Simulation summary

| Compound | Space group | System | Theory | Remark | Result | lab value |
|---|---|---|---|---|---|---|
| Ba6IrO | P-31m | - | vdW-DF3-opt2 | - | calculated electronic band gap 0.00 eV | - |
| ordered Al0.5Ga0.5N | P3m1 | - | PET-OMAD-S (machine-learned potential) | - | shear modulus (VRH average) 106.5 GPa; E_VRH 268.7 GPa; C11 346.5 GPa; C12 130.0 GPa; C13 94.49 GPa; C33 360.7 GPa | - |
| OsTlBr6 | R-3m | +1.5% uniaxial strain along [11-20], other dimensions held | r2SCAN meta-GGA | - | calculated electronic band gap 0.81 eV | - |
| Re3HfS4Te4 | R3m | - | r2SCAN meta-GGA | - | formation energy from the elements -0.59 eV per atom | - |
| CoC4N2H4Br2 | Cmmm | - | rVV10 | without LO-TO splitting | highest optical phonon frequency at Γ 3188 cm^-1 | - |
| Ca2VO4 | Pbam | spins alternating (010) planes | r2SCAN meta-GGA | - | density 3.867 g/cm^3; mean NN distance 2.045 angstrom | - |
| CuTiNS | R-3m | on the lattice of CuHfNS | r2SCAN meta-GGA | - | mean NN distance 2.133 angstrom; mean Ti-site bond distance (CN = 4) 2.072 angstrom | - |
| C4H7I2NSe2 | Cc | on the lattice of C4H7I2NS2 | HSE06 hybrid DFT | - | average electron effective mass 4.36 m_0 | - |
| ZnAs2 | Pa-3 | - | PBEsol+D3(BJ) | - | electronic density of states near the Fermi level (within about 0.4 eV) 0.523 states/eV per atom | - |
| Lu3TiSn2N2 | P3m1 | - | PET-OMat-S (machine-learned potential) | without LO-TO splitting | highest optical phonon frequency at Γ 445 cm^-1 | - |
| Cd4SnSe5 | I4/mmm | +0.75% uniaxial strain along [110] | r2SCAN meta-GGA | - | volume per atom 23.9 Å³/atom | - |
| CuCdAlS3 | Cm | - | MN15-L | - | calculated minimum direct band gap 1.284 eV | - |
| V3Co2 | C2/c | on the lattice of Mn3Co2 | HSE06 hybrid DFT | - | calculated electronic band gap 0.00 eV | - |
| CrIrTe | Cmcm | - | HSE06+D3(BJ) | - | calculated electronic band gap 0.00 eV | - |
| ordered Zr0.5Ti0.5SeHBr | R3m | - | r²SCAN+D3(BJ) | - | calculated electronic band gap 1.36 eV | - |
| CaYSe2 | P4/mmm | - | MGGAC | - | electronic density of states near the Fermi level (within about 0.4 eV) 0.287 states/eV per atom | - |
| EuPtAl2 | R3m | - | HSE12s | - | magnetic moment per atom 1.92 μB/atom | - |
| GaBiSe2 | R-3m | - | DFT (PBEsol) | - | formation energy from the elements -0.35 eV per atom | - |
| InSb | Cmcm | - | r2SCAN meta-GGA | - | electronic density of states near the Fermi level (within about 0.4 eV) 0.377 states/eV per atom | - |
| Hf2Cu6C | Fm-3m | - | DFT (PBEsol) | - | calculated electronic band gap 0.00 eV | - |
| In6AlP3As4 | R3m | - | HSE06 hybrid DFT | doubtful: it includes the strain energy of another functional's geometry | formation energy from the elements -0.09 eV per atom | - |
| BaPbMnO4 | I4mm | - | DFT (PBEsol) | doubtful: it relaxed to a cell whose proportions differ from the given one's by over 8% | harmonic average of the effective mass of holes over crystal directions 0.964 m_0; maximum phonon frequency at Γ (simulation cell) 706.1 cm^-1; largest single-site spin moment (m_max) 2.353 Bohr magnetons | - |
| La2ScInN | P4/mmm | - | BEEF-vdW | - | electronic density of states near the Fermi level (within about 0.2 eV) 0.899 states/eV per atom; shear modulus (VRH average) 39.36 GPa; E_VRH 99.61 GPa; C11 130.0 GPa; C12 14.80 GPa; C13 58.63 GPa | - |
| chalcopyrite MgSiP2 | - | +0.5% uniaxial strain along [100] | WC | - | calculated electronic band gap 1.19 eV | unstrained MgSiP2 (chalcopyrite, I-42d): band gap = 2.34 eV (UV-vis-NIR transmittance) |
| SrGeP2O8 | C2/m | - | r2SCAN meta-GGA | - | formation energy from the elements -2.60 eV per atom | - |
| TaNiGa | F-43m | - | DFT-LDA | doubtful: the gap is so narrow that the bands may be inverted | harmonic average of the effective mass of holes over crystal directions 0.171 m_0 | - |
| monoclinic La2Ti2O7 | - | - | r2SCAN meta-GGA | - | volume per atom 12.7 Å³/atom | volume = 12.65 Å³/atom (diffraction) |
| InAlN2 | P-4m2 | at 2 GPa | r2SCAN meta-GGA | - | cell parameter a 3.280 angstrom; unit cell dimension c 4.703 angstrom; density 5.573 g/cm^3; mean NN distance 1.968 angstrom; mean N-site bond distance (CN = 4) 2.024 angstrom | - |
| NbMnIrAl | F-43m | - | r2SCAN meta-GGA | - | Hill-averaged Poisson ratio 0.273; polycrystalline P-wave velocity 6.188 km s⁻¹; speed of sound (shear waves, polycrystal) 3.457 km s⁻¹; θD from elastic constants 474.3 K | - |
| Ta4Rh | I4/m | - | PBEsol+DMFT | - | largest persistent d-electron local moment in the paramagnet 0.031 Bohr magnetons; largest equal-time local magnetic moment of any d shell 1.272 Bohr magnetons; mass enhancement m*/m 1.018 | - |
| Sr2MgPb3 | Cm | - | DFT (PBEsol) | - | volume per atom 31.5 Å³/atom | - |
| TiZnAl | P63/mmc | -1% uniaxial strain along [1-100] | BLYP | doubtful | electronic density of states near the Fermi level (within about 0.2 eV) 0.524 states/eV per atom | - |